1. NaBrO3 in P213: PBE isotropic shear modulus 15.0 GPa, isotropic Young's modulus 37.3 GPa, orientation-averaged Poisson's ratio 0.246, elastic constant C11 46.0 GPa, elastic constant C12 13.8 GPa, elastic constant C13 13.8 GPa; vs measured: shear modulus = 16.68 GPa (cubic, single crystal, 298 K, Hill average of single-crystal constants, adiabatic, ultrasonic pulse), Poisson's ratio = 0.263 (cubic, single crystal, 300 K, Hill average of single-crystal constants, adiabatic, ultrasonic pulse), C11 = 54.5 GPa (cubic, single crystal, 298 K), C12 = 17 GPa (single crystal, 298 K, ultrasonic)
2. hexagonal cadmium sulphide: B3LYP isotropic shear modulus 19.3 GPa, isotropic Young's modulus 51.6 GPa, orientation-averaged Poisson's ratio 0.339, elastic constant C11 80.7 GPa, elastic constant C12 43.3 GPa, elastic constant C13 35.6 GPa; vs measured: shear modulus = 15 GPa, Young's modulus = 45 GPa, Poisson's ratio = 0.38 (hexagonal, polycrystal, 293 K), C11 = 84.2 GPa (hexagonal (6mm), single crystal), C12 = 52.08 GPa (hexagonal, single crystal, 298 K), C13 = 45.7 GPa (wurtzite)
3. paraguanajuatite (bismuth(III) selenide): LAK isotropic shear modulus 15.8 GPa, isotropic Young's modulus 39.8 GPa, orientation-averaged Poisson's ratio 0.255, elastic constant C11 74.7 GPa, elastic constant C12 21.4 GPa, elastic constant C13 13.9 GPa; vs measured: Bi2Se3 (R-3m): Young's modulus = 70 GPa (film, on c-plane sapphire, approximate, Berkovich nanoindentation)
4. NaCl-type yttrium monosulfide: vdW-DF-cx isotropic shear modulus 47.3 GPa, isotropic Young's modulus 123 GPa, orientation-averaged Poisson's ratio 0.302, elastic constant C11 261 GPa, elastic constant C12 24.9 GPa, elastic constant C13 24.9 GPa; vs measured: shear modulus = 48.88 GPa (single crystal, isotropic average of ultrasonic single-crystal elastic constants), Young's modulus = 125.5 GPa (single crystal, isotropic average of ultrasonic single-crystal elastic constants), Poisson's ratio = 0.284 (single crystal, isotropic average of ultrasonic single-crystal elastic constants), C11 = 250 GPa, C12 = 20 GPa
5. hexagonal cadmium selenide: r2SCAN0 isotropic shear modulus 16.3 GPa, isotropic Young's modulus 44.4 GPa, orientation-averaged Poisson's ratio 0.364, elastic constant C11 77.4 GPa, elastic constant C12 46.0 GPa, elastic constant C13 39.2 GPa; vs measured: shear modulus = 15 GPa (polycrystal, 298 K), Young's modulus = 50 GPa, Poisson's ratio = 0.37, C11 = 74.1 GPa, C12 = 45.2 GPa (hexagonal, point group 6mm, single crystal), C13 = 39.26 GPa (single crystal, 300 K)
6. barium magnesium fluoride in Cmc21: HSE06+D3 isotropic shear modulus 34.1 GPa, isotropic Young's modulus 86.7 GPa, orientation-averaged Poisson's ratio 0.269, elastic constant C11 145 GPa, elastic constant C12 36.3 GPa, elastic constant C13 68.6 GPa; vs measured: shear modulus = 33.18 GPa (orthorhombic, 293 K, Hill average of single-crystal constants, ultrasonic pulse), Poisson's ratio = 0.269 (orthorhombic, 293 K, Hill average of measured single-crystal constants, ultrasonic pulse)
7. CeSn3 in Pm-3m: vdW-DF2 isotropic shear modulus 17.2 GPa, isotropic Young's modulus 45.1 GPa, orientation-averaged Poisson's ratio 0.314, elastic constant C11 57.0 GPa, elastic constant C12 32.1 GPa, elastic constant C13 32.1 GPa; vs measured: Young's modulus = 69 GPa (nanoindentation), C11 = 81 GPa
8. D024 TiNi3: revPBE+D3 isotropic shear modulus 118 GPa, isotropic Young's modulus 300 GPa, orientation-averaged Poisson's ratio 0.272, elastic constant C11 391 GPa, elastic constant C12 148 GPa, elastic constant C13 118 GPa